1. CdSnTe₄Zn₂ [#82]: PET-OMat-S (machine-learned potential) (remark: doubtful: the cell is unstable against strain in DFT) elastic stiffness c44 9.96 GPa, isotropic Poisson ratio (VRH) 0.399, longitudinal acoustic velocity (polycrystalline average) 2.921 km/s, shear sound speed (polycrystalline) 1.197 km/s, Debye temperature from elastic constants 123.2 K
2. MoRh₂ [#194]: DFT (r2SCAN) ρ0 × λ (∥ c) 12.97 10⁻¹⁶ Ω m²
3. AlAs₃GaIn [#156]: PBEsol+D3(BJ) shear sound speed (polycrystalline) 2.648 km/s, Debye temperature from elastic constants 305.1 K
4. MgAl5 [P1]: MACE-MPA-0 (machine-learned potential) (remark: doubtful) average volume per atom 17.4 A^3/atom
5. Cs3RbTe2 [P-4m2]: vdW-DF3-opt1 formation energy per atom -1.07 eV atom⁻¹
6. AsS₂Sc₃Se₄ [#8]: HSEsol computed lowest direct band-gap energy E_dir 1.640 eV
7. Bi₂NbO₈Ta [#3]: DFT (PBEsol) average volume per atom 13.1 A^3/atom
8. Mo2PtAg [Pmm2]: LAK computed energy gap 0.00 eV
9. Ag₃AuLa₂Si₄ [#21]: DFT (r2SCAN) near-Fermi-level density of states (DOS, window half-width ≈ 0.4 eV) 0.244 states/eV per atom, max. Γ phonon freq. (computed cell) 425.2 cm⁻¹, alloy formation enthalpy from the I4/mmm parent compounds LaAg₂Si₂ and LaAu₂Si₂ -6.379 meV atom⁻¹
10. Li2TiF6 [P-31m]: hybrid DFT (HSE06) computed lowest direct band-gap energy E_dir 6.889 eV
11. Ge₂Ni₂TiZr [#160]: DFT (r2SCAN) average volume per atom 15.8 A^3/atom
12. PdScSn [#216]: rev-vdW-DF2 average volume per atom 21.5 A^3/atom
13. Ag₄As₄Au₃Cu [#121]: DFT (PBEsol) theoretical density 10.69 g cm⁻³, average nearest-neighbor distance 2.630 Å, lattice parameter along the a axis 5.846 Å, lattice parameter c 12.59 Å, average of the 9 shortest interatomic distances from the As site 2.794 Å
14. CdS₂SeTeZn₃ [#8]: OFR2 alloy formation enthalpy from the Cm parent compounds CdZn₃S₃Te and CdZn₃Se₃Te 5.823 meV atom⁻¹
15. AlAsGa₃Sb₃ [#25], ε_biax = +1.2% in the (100) plane: DFT (r2SCAN) frequency of the lowest Γ-point optical mode (negative values denote imaginary frequencies) 57.78 cm⁻¹
16. SiTiZr [#129]: DFT (LDA) (remark: doubtful: it includes the strain energy of another functional's geometry) formation energy per atom -0.82 eV atom⁻¹
17. Ba3OS2 [P-3m1], +2.4% uniaxial strain along [1-100], other dimensions held: hybrid DFT (HSE06) computed energy gap 3.08 eV
18. Ce₂H₄Te [#166]: AM05 near-Fermi-level density of states (DOS, window half-width ≈ 0.2 eV) 2.118 states/eV per atom, spin polarisation of the electronic states near the Fermi level 93.55 %, maximum local spin moment 0.885 μB
19. CdSTe₃Zn₃ [#38]: LDA+U average electron effective mass 0.12 m_e
20. Br₄Fr₅H [#87]: PET-MAD-S 1.6 (machine-learned potential) incompressibility 9 GPa
21. F₄H₂KTl [#97]: hybrid DFT (HSE06) average volume per atom 15.1 A^3/atom
22. Cu₂V [#63], using the VAu₂ cell parameters: rev-vdW-DF2 near-Fermi-level density of states (DOS, window half-width ≈ 0.4 eV) 1.002 states/eV per atom, maximum local spin moment 2.081 μB
23. CrFe₂Pd₂ [#139], at 4.5 GPa: PBEsol+DMFT computed energy gap 0.00 eV
24. GeOSr₃ [#74]: r2SCAN+D3(BJ) average electron effective mass 0.14 m_e
25. LaTaO₄ (lanthanum tantalate) [#36], +2% [010] uniaxial strain: DFT (PBEsol) (remark: without LO-TO splitting) highest Γ-point phonon frequency 820 cm⁻¹; vs expt.: unstrained LaTaO4 (P21/c): highest zone-centre phonon = 832 cm⁻¹ (polycrystal, 97.5% dense, infrared reflectivity fit)
26. K2Ag2ThS4 [C2/m], +1.6% uniaxial strain along [100]: hybrid DFT (HSE06) computed lowest direct band-gap energy E_dir 2.425 eV, E_strain 1.389 meV atom⁻¹, uniaxial tensile stress (negative in compression) 1.087 GPa
27. RhTa [#123]: BEEF-vdW frequency of the lowest Γ-point optical mode (negative values denote imaginary frequencies) 134.0 cm⁻¹
28. PbHg3S2Te2 [Amm2]: PET-OMAD-S (machine-learned potential) formation energy per atom -0.18 eV atom⁻¹
29. Cl₃F₃Fr₂GaNa [#42]: PET-MAD-S 1.6 (machine-learned potential) average volume per atom 24.4 A^3/atom
30. Cu₄PdSn [#216]: r2SCAN-L formation energy per atom -0.05 eV atom⁻¹
31. Hg₂Mg₂S₃Se [#6]: M06-SX (remark: doubtful: it includes the strain energy of another functional's geometry) alloy formation enthalpy from the Pmn21 parent compounds MgHgSe₂ and MgHgS₂ 14.88 meV atom⁻¹
32. La₂PdRh [#123]: DFT (PBEsol) (remark: without LO-TO splitting) highest Γ-point phonon frequency 140 cm⁻¹